Simulation summary

Q: What does r2SCAN give for KCaReH9 in Pnma, orthorhombic?
A: The 3d-projected local density of states at the Fermi level per eV per calcium atom is 0.46, the 5d-projected local density of states at the Fermi level per eV per rhenium atom is 0.55 and the 1s-projected local density of states at the Fermi level per eV per hydrogen atom is 0.037.

Q: What does r2SCAN give for Zr2Ga2Al in Fdd2?
A: The 4d-projected local density of states at the Fermi level per eV per zirconium atom is 0.96, the 4s-projected local density of states at the Fermi level per eV per gallium atom is 0.015, the 4p-projected local density of states at the Fermi level per eV per gallium atom is 0.22 and the 3p-projected local density of states at the Fermi level per eV per aluminum atom is 0.13.

Q: What does r2SCAN+rVV10 give for Cs2Au3Sb4 in Fmmm, orthorhombic?
A: The imaginary part of the interband dielectric function at 0.5 eV is 3.8, the imaginary part of the interband dielectric function at 0.75 eV is 4.3, the imaginary part of the interband dielectric function at 1 eV is 8.8, the imaginary part of the interband dielectric function at 1.25 eV is 9.0, the imaginary part of the interband dielectric function at 1.5 eV is 7.6 and the imaginary part of the interband dielectric function at 2 eV is 11.

Task: estimate the r2SCAN+rVV10 result for NaAgPbBr4 in Imma.
Answer: formation enthalpy -1.05 eV/atom

Task: estimate the r2SCAN result for Sc4GaC2Sb in P-6m2, hexagonal.
Answer: volume 17.6 Å^3/atom

Q: What does r2SCAN with spin–orbit coupling give for Ca2IrH5 in I4mm?
A: The valence-band spin-splitting energy is 35 meV, the valence-band spin-splitting constant is 0.48 eV Å, the conduction-electron spin splitting is 0.00 meV and the spin-splitting parameter α of the conduction band is 0.13 eV Å.

Task: estimate the r2SCAN+rVV10 result for AsP5 in Cm.
Answer: B/G 1.26, longitudinal acoustic velocity 4.65 km s⁻¹, transverse wave speed cT 2.89 km s⁻¹, average acoustic velocity 3.19 km s⁻¹, T_Debye 345 K and κ_min 0.77 W/(m K)

Q: What does r2SCAN give for Y6AsP2S3 in C2/m, monoclinic?
A: The calculated band-gap energy is 0.00 eV.

Q: What does r2SCAN+rVV10 give for CuSb2 in P-3m1, trigonal?
A: The volume is 22.5 Å^3/atom.

Task: estimate the r2SCAN+rVV10 result for Li3Ce3PaSe8 in R-3m.
Answer: basal-plane hole effective mass 48 m_e

Task: estimate the r2SCAN+rVV10 result for AuInS2 in Pccm, orthorhombic.
Answer: Au 5d orbital occupancy per atom 9.6, centroid of the occupied Au 5d PDOS (E_VBM = 0) -2.95 eV, In 5s orbital occupancy per atom 1.0, centroid of the occupied In 5s PDOS (E_VBM = 0) -6.33 eV, In 5p orbital occupancy per atom 1.5 and S 3p orbital occupancy per atom 4.6

Q: What does r2SCAN+rVV10 give for InHF in C2/m, monoclinic?
A: The electric field gradient (EFG) Vzz at indium nuclei is -6.88 ×10²¹ V/m², the η of the EFG at In is 0.75, the magnitude of e²qQ/h at the In site is 128 MHz, the highest nuclear quadrupole resonance frequency of indium is 20.4 MHz, the electric field gradient (EFG) Vzz at hydrogen nuclei is 3.09 ×10²¹ V/m² and the η of the EFG at H is 0.00.

Q: What does r2SCAN+rVV10 shifted to the HSE06 gap give for C16H14CdN6S4 in P-1?
A: The n(589 nm) at 24° from c is 1.76, the principal refractive index at 589 nm (41° from b) is 1.79 and the index of refraction at 28° to the a-axis for a wavelength of 589 nm is 2.07.

Q: What does r2SCAN+U give for Ba2Fe2O5 in Imma?
A: The largest on-site spin moment (sphere-integrated) is 3.96 μ_B and the E(best non-AM order) − E(best AM order) is -28 meV per magnetic atom.
In the lab, BaFeO2.5 (monoclinic vacancy-ordered perovskite, P21/c) shows an ordered moment of 3.8 μB (for Fe, 300 K, neutron powder diffraction).

Q: What does r2SCAN give for Mg2IrGe2 in P4/mbm, tetragonal?
A: The NN Ge–Ge separation is 2.45 Å, the distance between the nearest iridium and germanium atoms is 2.49 Å and the distance between the nearest magnesium and germanium atoms is 2.68 Å.

Task: estimate the r2SCAN result for Sc5Rh4Al in P4/mmm, tetragonal.
Answer: optical reflectivity R at 450 nm 39 %, optical reflectivity R at 550 nm 45 %, optical reflectivity R at 633 nm 52 % and optical reflectivity R at 650 nm 54 %